Calculated properties

tetragonal PtLi₈ (space group I4/mmm) by HSE06 hybrid DFT -> DOS near EF (about ±0.2 eV) 0.317 states/eV per atom
tetragonal AlAsS₄ (space group I-4) by PET-OMat-S (machine-learned potential) -> E_form -0.41 eV atom⁻¹
PbCdSn2Se4 (space group P2/m) by PET-MAD-S 1.6 (machine-learned potential) -> V/N 26.8 Å³ per atom
Pt8Sn (space group I4/mmm) by DFT (PBEsol) -> E_form -0.17 eV atom⁻¹
cubic RuH₃ (space group Pm-3m) by r2SCAN meta-GGA -> bulk modulus 243 GPa
trigonal Co₂NiAl₃ (space group P3m1) by EAM (force field) -> lowest optical-branch frequency at the BZ center (negative for an imaginary mode) 66.38 cm-1
trigonal RbZnCrF₆ (space group P312) by SCAN0 -> largest atomic spin magnetic moment 2.871 Bohr magnetons
trigonal KMgBiI₆ (space group P312), +1% biaxial strain in the (0001) plane by r2SCAN meta-GGA (remark: doubtful) -> hole conductivity effective mass (directional harmonic mean) 2.228 m₀
monoclinic Mg₅MnS₆ (space group C2/m) by optB88-vdW+SOC -> total magnetic moment per atom 0.42 μB/atom
3R-TaSe₂, at 2 GPa by MS-B86bl -> DOS near EF (about ±0.2 eV) 0.761 states/eV per atom, average Fermi velocity 2.866 10⁵ m/s
monoclinic Ag₅Se₂Cl (space group C2/m), +1.6% biaxial strain in the (001) plane by PET-OMat-S (machine-learned potential) -> strain energy 2.264 meV atom⁻¹, mean in-plane stress (negative in compression) 1.054 GPa
cubic Cd₃SbCl₃ (space group Pm-3m) by r2SCAN meta-GGA -> Poisson's ratio (Hill) 0.311, aggregate compressional wave velocity VP 3.971 km/s, polycrystalline transverse sound velocity 2.078 km/s, Debye temperature ΘD from the average sound velocity 233.1 K
tetragonal Rb₂CdSnTe₄ (space group I-42m) by r2SCAN meta-GGA -> E_form -0.80 eV atom⁻¹
tetragonal Pt₂NiSn (space group P4/mmm) by HSE06 hybrid DFT -> E_form -0.46 eV atom⁻¹
orthorhombic TiV₂W (space group Immm), -2% biaxial strain in the (100) plane by HSE06 hybrid DFT -> DOS near EF (about ±0.2 eV) 0.968 states/eV per atom, average Fermi velocity 3.896 10⁵ m/s, strain energy 11.18 meV atom⁻¹, mean in-plane stress (negative in compression) -6.325 GPa
tetragonal NbMnPd₆ (space group P4/mmm), at 10 GPa by HSE06 hybrid DFT -> V/N 14.4 Å³ per atom
rhombohedral TaNb₆Co₆ (space group R-3m), -1.5% biaxial strain in the (10-10) plane by r2SCAN meta-GGA -> c lattice constant 25.44 Å, crystallographic density Dx 10.09 g/cm3, nearest-neighbor distance averaged over all atoms 2.499 Å, shortest center-to-vertex distance in the Ta coordination polyhedron 2.473 Å, longest Ta bond length in the first coordination shell 2.480 Å, relative change in the (10-10) interplanar spacing 1.113 %
montroydite (HgO) (space group Pnma), -1.5% uniaxial strain along [100] by rev-vdW-DF2 (remark: without LO-TO splitting) -> highest optical phonon frequency at Γ 547 cm-1
AsCl5 (space group C2/m), at 1 GPa by rev-vdW-DF2 -> conduction-band effective mass 0.42 m₀
hexagonal Zr₆ZnBi₂ (space group P-62m) by DFT (PBEsol) -> E_form -0.39 eV atom⁻¹
cubic Ti₇Te (space group Fm-3m), at 6 GPa by r2SCAN meta-GGA -> calculated energy band gap 0.00 eV
monoclinic AgGaSe₂ (space group Cm) by PET-OMat-S (machine-learned potential) -> V/N 26.5 Å³ per atom; vs experiment: AgGaSe2 (I-42d): volume 24.42 Å³/atom (diffraction)
C10H12N2O8S2 (space group P-1), +2% biaxial strain in the (001) plane by PET-OMat-S+D3(BJ) (machine-learned potential) -> V/N 10.4 Å³ per atom; vs experiment: unstrained C10H12N2O8S2 (P-1): volume 10.53 Å³/atom (diffraction)
tetragonal Sc₄BiSe₃ (space group I4/mmm) by DFT-LDA -> calculated energy band gap 0.00 eV